r2SCAN+rVV10 predicts that Bi4BaRb2CsO12 (space group P4/mmm) has a theoretical VBM–CBM gap of 0.00 eV. r2SCAN predicts that TaCuLi2S4 (space group P-42m) has a volume per atom of 25.3 Å³ per atom. r2SCAN gives Al7O23P5 (space group C2) a magnetic moment of 0.00 μB per atom. r2SCAN predicts that Rb4Cs2O (space group I4_1/acd) has a density of 2.15 g cm⁻³, an energy relative to competing phases of 37 meV/atom and a cohesive energy of 1.49 eV per atom. HSE06 predicts that SnYNaTe3 (space group C2/m) has a theoretical smallest valence-to-conduction band separation at the same k-point of 1.03 eV. r2SCAN+U predicts that V2FeMgO7 (space group Cc) has a theoretical smallest valence-to-conduction band separation at the same k-point of 1.62 eV. r2SCAN predicts that the (10-1) surface of GdIr3O6 (space group C2/m) has a surface energy γ of 1.40 J/m². r2SCAN gives Ti5InN4 (space group P-3m1) a theoretical VBM–CBM gap of 0.00 eV. As measured, SiS2 (Ibam) has a formation enthalpy of -250 kJ/mol (298 K, thermochemical tables). r2SCAN+rVV10 gives SiS2 (space group Fdd2) an E_form of -0.74 eV per atom. r2SCAN gives the (11-20) surface of PbTi2SnO6 (space group R3m) a surface energy γ of 0.71 J/m². HSE06, on the structure from r2SCAN+U, of the electrons alone, at long wavelengths predicts that HfNiO3 (space group R-3) has a RI of 2.062 and a birefringence magnitude of 0.065. r2SCAN with independent particles and HSE06's gap, at long wavelengths gives Y3Zr9Pt9Au3Sb14As2 (space group R3) a Δn(ω→0) in the IPA of 0.023 and an independent-particle refractive index in the long-wavelength limit of 4.88. r2SCAN gives PdAs2 (space group C2/c) (temperature: 300) a lattice contribution to the thermal conductivity at 300 K, maximized over direction (Boltzmann equation, r2SCAN functional) of 28.52 W m⁻¹ K⁻¹, an isotopically pure average lattice thermal conductivity at 300 K (r2SCAN, BTE) of 22.05 W m⁻¹ K⁻¹, a τ_4ph⁻¹/τ_tot⁻¹ for heat-carrying modes (r2SCAN-BTE, T = 300 K) of 11.0 %, a phonon mean-free-path at a normalised accumulated thermal conductivity of 0.5 at 300 K (Peierls–Boltzmann equation, r²SCAN) of 134.5 nm, a r2SCAN-BTE κ_l ∥ a at 300 K of 15.93 W m⁻¹ K⁻¹ and a BTE-calculated b-direction phonon thermal conductivity κ_ph at 300 K in r2SCAN of 24.98 W m⁻¹ K⁻¹. r2SCAN+rVV10 predicts that GaGe2SbTe6 (space group R3) (temperature: 300) has a lattice contribution to the thermal conductivity at 300 K, maximized over direction (Boltzmann equation, r2SCAN functional) of 1.51 W m⁻¹ K⁻¹, an isotopically pure average lattice thermal conductivity at 300 K (r2SCAN, BTE) of 1.23 W m⁻¹ K⁻¹, a τ_4ph⁻¹/τ_tot⁻¹ for heat-carrying modes (r2SCAN-BTE, T = 300 K) of 5.0 %, a phonon mean-free-path at a normalised accumulated thermal conductivity of 0.5 at 300 K (Peierls–Boltzmann equation, r²SCAN) of 37.5 nm, a r2SCAN-BTE κ_l ∥ a at 300 K of 1.51 W m⁻¹ K⁻¹ and a BTE-calculated b-direction phonon thermal conductivity κ_ph at 300 K in r2SCAN of 1.51 W m⁻¹ K⁻¹. linear response in r2SCAN predicts that Pt2Ta (space group Cmcm) has an e-ph coupling parameter λ from the r²SCAN meta-GGA of 0.41. r2SCAN gives PtLa (space group Cmcm) an energy width of the hyperbolic regime of 0.00 eV, a metric chroma (C*) of 5, a L* of 71, a CIE a* of 1, a b* component in CIE L*a*b* color space of -5 and a minimum ħω_p over polarizations of 4.58 eV. r2SCAN with the gap of HSE06, with independent particles predicts that Ti2Zr6Pb16Ba9O25Se2S14 (space group Fmm2) has a k_film(365 nm) of 2.37 and a n (film, λ = 365 nm) of 3.58. r2SCAN predicts that LaSrC4 (space group C2/m) has a transparency bandwidth above the lowest plasmon energy of 0.40 eV, an energy width of the hyperbolic regime of 0.11 eV, a metric chroma (C*) of 47, a L* of 37, a CIE a* of 46 and a b* component in CIE L*a*b* color space of 8. r2SCAN gives Hf5MgN6 (space group C2/m) a shear modulus of elasticity of 180 GPa and an elastic modulus of 440 GPa. Experimentally, V2O5 (Pmmn) has a smallest direct gap of 2.3 eV (powder, diffuse reflectance). r2SCAN+D4 gives V2O5 (space group C2/m) (ISPIN = 1) a theoretical smallest valence-to-conduction band separation at the same k-point of 2.69 eV. HSE06 gives SnBe2As6 (space group C2/m) a theoretical smallest valence-to-conduction band separation at the same k-point of 0.52 eV. r2SCAN predicts that the (211) surface of Ga2Se5 (space group I4/m) has a surface energy γ of 0.26 J/m². r2SCAN+rVV10 gives half-Heusler MgLiP a shear modulus of elasticity of 47 GPa and an elastic modulus of 111 GPa. HSE06 gives half-Heusler NbIrGe (space group F-43m) a HSE06 conduction-band complexity factor of 3.3, a HSE06 electron effective mass along the lightest direction of 0.27 m_0, an effective mass m* of electrons along the axis of largest mass from the HSE06 hybrid functional of 0.27 m_0, a HSE06 minimum direct CB1–CB2 splitting near the CBM of 1.12 eV, an assured Fermi surface complexity factor for electrons from HSE06 of 3.3 and an assured electron density-of-states effective mass (HSE06) of 0.60 m_0. HSE06 gives AlGaAg2Te4 (space group I-42m) a theoretical smallest valence-to-conduction band separation at the same k-point of 0.91 eV. anisotropic Eliashberg theory in r2SCAN gives ordered Ba0.75Sr0.25Si2 (space group P-3m1) (spin-orbit: if heavy) an anisotropic Eliashberg T_c (r2SCAN, with any spin-orbit correction) of 0.0 K. r2SCAN predicts that Al4C2SeS (space group I-4) has a lattice contribution to the thermal conductivity at 300 K, maximized over direction (Boltzmann equation, r2SCAN functional) of 34.96 W m⁻¹ K⁻¹ and a relative increase in r²SCAN κ_lat at T = 300 K on removing phonon-isotope scattering of 7.5 %. HSE06 with spin-orbit coupling where it matters, over all directions gives AlGaGe2Si4Te2 (space group P3m1) an electron effective mass of 0.40 m_0. r2SCAN gives In2Ba5Se8 (space group Fmm2) a magnetic moment of 0.00 μB per atom. When Zr0.5Ti0.5 (alloy, P63/mmc) is measured, the bulk modulus is 93.4 GPa (298 K, ultrasonic sound velocities). r2SCAN gives ordered Zr0.5Ti0.5 (space group Amm2) a bulk modulus B_0 of 103 GPa. r2SCAN+U predicts that CrLuO3 (space group Pnma) has a volume per atom of 10.6 Å³ per atom. LDA predicts that YZrN2 (space group R-3m) has a shear modulus of elasticity of 165 GPa and an elastic modulus of 401 GPa.